Simulation summary

* Nowotny–Juza ZnLiP, pressurized to 12 GPa: PBEsol+D3(BJ) electron effective mass m* 0.31 m₀
* L12 Cu₃Pd in Pm3̄m, no. 221, +0.8% (001) biaxial strain: MEAM (force field) volume per atom 12.1 Å^3/atom; vs measured: unstrained Cu3Pd (Pm-3m): volume 12.56 Å³/atom (diffraction)